In experiments on unstrained CdTe (F-43m), the volume is 34.01 Å³/atom (diffraction). With LDA, we obtain for zinc-blende CdTe (+1% biaxial strain parallel to (001)) a mean atomic volume of 33 Å³/atom.
With PBE, we obtain for Be$_{7}$Hf (P-6m2, hexagonal) (remark: doubtful: it includes the strain energy of another functional's geometry) a mixing energy relative to Be and Hf in the P63/mmc structure of 284.4 meV atom⁻¹.